Calculated properties

Formula	Space group	System	Functional	Remark	Result	measured
anti-rutile dititanium nitride	-	-1.6% biaxial strain in the (001) plane	MACE-MPA-0 (machine-learned potential)	-	strain energy 7.998 meV atom⁻¹; average in-plane stress (σxx + σyy)/2 (tensile > 0) -6.728 GPa	-
cubic Ba2ZrTiO6	Fm-3m, #225	+1% uniaxial strain along [110]	PET-OMat-S+D3(BJ) (machine-learned potential)	-	strain energy 1.065 meV atom⁻¹; uniaxial normal stress (compression negative) 2.449 GPa	-
orthorhombic RuCoPtSi6	Imm2, #44	+1% biaxial strain in the (100) plane	CHGNet 0.3.0 (machine-learned potential)	doubtful: it relaxed to a cell whose proportions differ from the given one's by over 8%	strain energy 1.868 meV atom⁻¹; average in-plane stress (σxx + σyy)/2 (tensile > 0) 1.837 GPa	-
monoclinic Ca5CdO6	Cm, #8	+1.5% uniaxial strain along [100], other dimensions held	PBE0+D4	-	theoretical VBM–CBM gap 4.48 eV	-
monoclinic MgCdZn2O4	Pm, #6	-0.8% biaxial strain in the (001) plane	LDA	-	electron effective mass m* 0.14 m_0	-
Ag4STe	R-3m	-	LDA+SOC	doubtful: it includes the strain energy of another functional's geometry	formation energy 0.09 eV atom⁻¹	-
rhombohedral barium titanium oxide	-	+3% biaxial strain in the (0001) plane, other dimensions held	GW (G0W0 from LDA)	-	theoretical lowest direct band-gap energy E_dir 5.127 eV	unstrained BaTiO3 (tetragonal, P4mm): smallest direct gap = 3.13 eV (single crystal, 298 K, from k^2 extrapolation, optical absorption edge)
orthorhombic AgLiTa2O6	Cmmm, #65	-	SevenNet-0 (machine-learned potential)	-	incompressibility 154 GPa	-
trigonal CaZrCSe	P3m1, #156	-	HSE06@PBE	-	theoretical lowest direct band-gap energy E_dir 2.068 eV	-
CdZnSe2	P3m1	-	LDA	-	shear modulus (VRH average) 21.56 GPa; VRH-averaged elastic modulus E 57.94 GPa; stiffness matrix element C11 88.78 GPa; stiffness matrix element C12 48.15 GPa; stiffness matrix element C13 41.90 GPa	-
GeSc2SeTe3	-	free-standing 2D crystal	rVV10	doubtful	work function φ 4.92 eV	-
rhombohedral CaCdC2O6	R-3, #148	-	PBEsol	-	unit cell dimension a 4.987 Å; cell parameter along the c axis 16.49 Å; volumetric mass density 3.823 g/cm3; ⟨dNN⟩ 1.500 Å; shortest Ca–neighbor distance in the first coordination shell 2.342 Å; largest Ca–ligand distance in the first coordination shell 2.342 Å	-
matlockite (PbFCl)	P4/nmm	-3% biaxial strain in the (001) plane	LDA	-	electron effective mass m* 0.46 m_0	-
trigonal Zn2SSe	P3m1, #156	-4.5% biaxial strain in the (0001) plane	Stillinger-Weber (force field)	-	volume 20.4 A^3/atom	-
hexagonal ZrMoN2	P-6m2, #187	-	PET-OMAD-S (machine-learned potential)	without LO-TO splitting	maximum zone-center phonon frequency (no LO-TO splitting) 575 1/cm	-
CsCl-type LiHg	-	-	PBEsol	-	volumetric mass density 9.771 g/cm3; unit cell dimension a 3.279 Å	a = 3.29 Å (CsCl type, 298 K)
cubic tricesium bismuthide (Cs3Bi)	Fm-3m, #225	-	SevenNet-0 (machine-learned potential)	-	formation energy -0.26 eV atom⁻¹	-
hexagonal manganese monotelluride (MnTe)	P6_3/mmc, #194	+1% uniaxial strain along [11-20]	TPSS	not the ground state	theoretical VBM–CBM gap 0.00 eV	MnTe (P63/mmc): band gap = 1.3 eV (roughly, an indirect gap, at liquid-helium temperature, on a bulk sample)
bismuth(III) chloride (BiCl3)	-	free-standing 2D crystal	HSE06	-	conduction band minimum below the vacuum level 4.05 eV	-
calcite-type VBO3	R-3c	-	HSE03	-	maximum local spin moment 1.581 μ_B	-
cubic Li2CdPb	Fm-3m, #225	-	PBEsol	-	lowest zone-center optical phonon frequency (negative if imaginary) 73.52 1/cm	-
cubic palladium monosilicide (PdSi)	Pm-3m, #221	-	WC	-	electronic DOS in a window of about ±0.2 eV centered on the Fermi energy 0.329 states/eV per atom; average Fermi velocity 9.678 10⁵ m/s	-
BaSrHfZrO6	P42/mmc	-	SevenNet-0+D3(BJ) (machine-learned potential)	-	formation energy -3.42 eV atom⁻¹	-
KF	Fm-3m	at 7.5 GPa	HSE06@PBE	-	theoretical lowest direct band-gap energy E_dir 9.234 eV	KF (rock salt, Fm-3m) at ambient pressure: band gap = 10.8 eV (mostly low-temperature values)